r2SCAN meta-GGA predicts that rutile niobium(IV) oxide (P4_2/mnm) (under 9 GPa) has a near-Fermi-level density of states (DOS, window half-width ≈ 0.2 eV) of 0.426 states/eV per atom.
DFT (PBEsol) predicts that As1 Ca1 I1 Mg1 (Pmm2) (biaxial ε∥ = +3%, (001) plane) (remark: without LO-TO splitting) has a maximum zone-center phonon frequency (no LO-TO splitting) of 321 1/cm.
PBE+D3(BJ) gives KPb2 (Fd-3m) (remark: doubtful) a near-Fermi-level density of states (DOS, window half-width ≈ 0.2 eV) of 0.833 states/eV per atom.
DFT (PBEsol) gives O6 Sc3 Y1 (R3) ([0001] axis strained by +2.4%, remaining dimensions unchanged) (remark: doubtful) a hole effective mass (harmonic mean over directions) of 2.056 m0.
DFT (PBE) predicts that RhCo3 (P-6m2) has a near-Fermi-level density of states (DOS, window half-width ≈ 0.2 eV) of 1.030 states/eV per atom, a Fermi-surface average of vF of 3.178 10⁵ m/s, a spin polarization around the Fermi energy of -43.45 %, a highest spin moment of any atom of 1.782 Bohr magnetons, a ħω_p (directional average) of 5.939 eV and an ab-plane unscreened plasma frequency of 6.226 eV.
MACE-MPA-0 (machine-learned potential) gives TlGaTe2 (thallium gallium ditelluride) (I4/mcm) a cell volume per atom of 32.6 Å³ per atom. Experimentally, it has a volume of 30.48 Å³/atom (diffraction).
DFT-LDA predicts that La1 Mg7 (P4/mmm) (+2% biaxial strain in (001), no Poisson relaxation) (remark: doubtful: it includes the strain energy of another functional's geometry) has a strain-induced change in total energy of 13.42 meV atom⁻¹.
r2SCAN meta-GGA gives Nb1 Si4 V2 Zr1 (Pmm2) (under 8 GPa) a near-Fermi-level density of states (DOS, window half-width ≈ 0.2 eV) of 0.603 states/eV per atom.
r2SCAN meta-GGA predicts that LiNiO2 (lithium nickel dioxide) (R-3m) (under 10 GPa) has a total magnetic moment per atom of 0.25 μB per atom.
r2SCAN meta-GGA gives ordered Ge0.6Sn0.4Se0.4Te0.6 (I4mm) (under 2 GPa) a cell volume per atom of 26.8 Å³ per atom.
DFT (PBE) gives Li3 Nb1 O12 Te4 (P1) a density of 4.625 g/cm3, a nearest-neighbor distance averaged over all atoms of 1.908 angstrom, a unit-cell parameter a of 5.680 angstrom, a b lattice parameter of 6.580 angstrom, a unit-cell parameter c of 7.988 angstrom and a mean distance d_avg of the 5 nearest atoms from the Nb site of 1.998 angstrom.
HSEsol predicts that Bi2 O8 Sb1 V1 (I-4) has a theoretical minimum vertical band gap of 3.531 eV.
DFT-LDA gives Sn2SiGe3 (Imm2) (-0.5% biaxial strain in the (001) plane) a cell volume per atom of 24.8 Å³ per atom.
MACE-MPA-0 (machine-learned potential) gives Ge1 Si1 Ta1 (P2) (under 8 GPa) a cell volume per atom of 14.8 Å³ per atom.
DFT (PBE) gives N4 Ti1 Y3 (Pm-3m) a density of 5.708 g/cm3, a nearest-neighbor distance averaged over all atoms of 2.380 angstrom, a unit-cell parameter a of 4.759 angstrom and a mean distance d_avg of the 6 nearest atoms from the Y site of 2.380 angstrom.
PET-OMAD-S (machine-learned potential) gives Fe3 Ni1 P4 (Pm) (-1.5% uniaxial strain parallel to [100]) a strain-induced change in total energy of 2.538 meV atom⁻¹ and an applied uniaxial stress (σ > 0 for tension) of -4.861 GPa.
PET-OMAD-S (machine-learned potential) predicts that Ge1 Ir6 Si2 (P-6) has an enthalpy of formation of -0.24 eV/atom.
r2SCAN meta-GGA predicts that HfC (P63/mmc) (at 10 GPa) has a near-Fermi-level density of states (DOS, window half-width ≈ 0.2 eV) of 0.196 states/eV per atom.
DFT (PBEsol) predicts that PtIr2Al6 (Pmmm) (-1% biaxial strain in the (001) plane) has a unit-cell parameter a of 2.777 angstrom, a b lattice parameter of 4.223 angstrom, a unit-cell parameter c of 12.88 angstrom, a density of 8.148 g/cm3, a nearest-neighbor distance averaged over all atoms of 2.532 angstrom and a shortest Pt–neighbor distance in the first coordination shell of 2.527 angstrom.
r2SCAN meta-GGA predicts that Ge1 Li8 O8 Pb1 (Amm2) has an electron band mass of 0.67 m0.
PET-MAD-S 1.6 (machine-learned potential) gives Ag2 Cu1 Sn1 (P2_1/m) (biaxial ε∥ = +1%, (001) plane) a cell volume per atom of 17.4 Å³ per atom.
AM05 predicts that AgInBi2O7 (I-4m2) (at 2.5 GPa) has a near-Fermi-level density of states (DOS, window half-width ≈ 0.4 eV) of 0.231 states/eV per atom.
DFT-LDA predicts that MnSe (R-3m) has a highest spin moment of any atom of 3.979 Bohr magnetons.
DFT (PBE) predicts that Ta3WMo4N4 (P4mm) (+0.75% biaxial strain in the (001) plane) has a near-Fermi-level density of states (DOS, window half-width ≈ 0.4 eV) of 0.326 states/eV per atom.
PBE+D3(BJ) gives Cs2 Hg1 Se2 (Pbam) a hole effective mass (harmonic mean over directions) of 2.928 m0.
DFT (PBEsol) gives Bi2 O13 Pb4 Sn2 (Imm2) an electron band mass of 0.46 m0.
r2SCAN meta-GGA predicts that Ni4SiGe3 (Cm) (-2.4% uniaxial strain along [100], other dimensions held) has a near-Fermi-level density of states (DOS, window half-width ≈ 0.2 eV) of 0.341 states/eV per atom.
DFT (PBEsol) gives Bi1 In3 O6 (R3) (biaxial ε∥ = +2%, (0001) plane) an out-of-plane strain ε⊥ for the (0001) orientation of -2.279 %.
r2SCAN meta-GGA gives Lu1 O8 Ta2 Y1 (C2) (biaxial ε∥ = +1.2%, (001) plane) (remark: doubtful) an electron band mass of 1.55 m0.
MACE-MPA-0 (machine-learned potential) gives Ge1 Si13 (Cm) (remark: without LO-TO splitting) a maximum zone-center phonon frequency (no LO-TO splitting) of 418 1/cm.
PET-OMat-S (machine-learned potential) predicts that SiO2 (silicon(IV) oxide) (C2/c) has a cell volume per atom of 15.4 Å³ per atom. In the lab, it shows a volume of 17.22 Å³/atom (diffraction).
r2SCAN+D3(BJ) gives a sheet of GaSe a valence band maximum below the vacuum level of 6.09 eV.